| crystal | space group | theory | result | measured |
|---|---|---|---|---|
| C4H3N3 | Pc | r²SCAN+D3(BJ)-ATM | cell volume per atom 10.5 Å3/atom | volume 10.74 Å³/atom (158 K, diffraction) |
| Al1 Cl4 Hg2 Tl1 | Cm | DFT (LDA) | directional harmonic mean hole mass ⟨1/m_h*⟩⁻¹ 0.196 mₑ | - |